Computed values

HSE06+D3(BJ) predicts that BiSbSe2Te (space group P2_1/m) (P = 3 GPa) has a calculated band gap of 0.52 eV. In the lab, BiSbSe2Te (tetradymite solid solution, R-3m) at ambient pressure shows a band gap of 0.3 eV (77 K, scanning tunneling spectroscopy).
HSE06+D3(BJ) gives orthorhombic CuGeO3 (space group Pmma) (-1.5% uniaxial strain along [010]) (remark: not the ground state) a calculated band gap of 3.41 eV. When unstrained CuGeO3 (Pmma) is measured, the optical gap is 3.5 eV (roughly, at an unstated temperature, from the absorption edge).